Calculations on AgAu2PS4 (I-42m) with PET-OMat-S+D3(BJ) (machine-learned potential) (remark: without LO-TO splitting) yield a maximum zone-center phonon frequency (no LO-TO splitting) of 444 cm⁻¹. Measurements on unstrained Ga2Se2Te (I41md) find a volume of 28.26 Å³/atom (diffraction). With r2SCAN+SOC, we obtain for Ga$_{2}$Se$_{2}$Te (I4$_{1}$md) (under uniaxial strain of -0.5% in the [001] direction) a mean atomic volume of 29.1 Å3/atom. Calculations on TaMo$_{3}$ (P2/m) with HSE06 yield a N(E) within ~0.2 eV of E$_{F}$ of 0.337 states/eV per atom and an avg. Fermi velocity v$_{F}$ of 8.065 10⁵ m/s. With PBEsol, we obtain for Mg3ZnGe2O8 (P-3m1) a formation enthalpy of -2.12 eV per atom. With HSE06, we obtain for titanium (P6/mmm) (under uniaxial strain of -2.4% in the [1-100] direction) a lowest optical phonon frequency at Γ (imaginary shown as negative) of 113.2 cm⁻¹. With CHGNet 0.3.0 (machine-learned potential), we obtain for Zn2Cd4SeTe5 (P3m1) (+3% biaxial strain in the (0001) plane) a strain energy of 4.131 meV/atom and an average in-plane normal stress (+ tensile, − compressive) of 0.709 GPa. With PBEsol, we obtain for Na$_{2}$PtSe$_{2}$ (Cmc2$_{1}$) (under uniaxial strain of +1.2% in the [010] direction) a calculated minimum direct band gap of 1.342 eV. Calculations on Al$_{7}$P$_{2}$As$_{4}$Sb (R3m) with r2SCAN (remark: without LO-TO splitting) yield a maximum zone-center phonon frequency (no LO-TO splitting) of 452 cm⁻¹. With r2SCAN, we obtain for BaLaCuO$_{4}$ (I4mm) ((001) biaxial strain, ε = +2%) a calculated bandgap of 0.00 eV. With DD-r2SCANH+SOC, we obtain for Mg$_{2}$ScAl$_{3}$O$_{8}$ (Cm) a calculated minimum direct band gap of 6.864 eV. Calculations on Ni8AgAu (P2/m) with BEEF-vdW yield a mean atomic volume of 12.7 Å3/atom. Calculations on magnesium metastannate (C2/m) with GW (G0W0@r2SCAN) yield a calculated minimum direct band gap of 4.563 eV. Calculations on Ti$_{2}$CuGe (P4/mmm) ((001) biaxial strain, ε = +0.5%) with PET-OMat-S (machine-learned potential) yield a lowest optical phonon frequency at Γ (imaginary shown as negative) of 118.8 cm⁻¹. Calculations on RuCo2Al3 (P4/mmm) with PBEsol+DMFT yield a calculated bandgap of 0.00 eV. Calculations on Al5PAs4 (Imm2) with HSE06 yield a calculated minimum direct band gap of 2.113 eV. Calculations on Li2SrI4 (C2/m) (on the lattice of Li2CaI4) with GW (G0W0@r2SCAN) yield a calculated bandgap of 6.31 eV.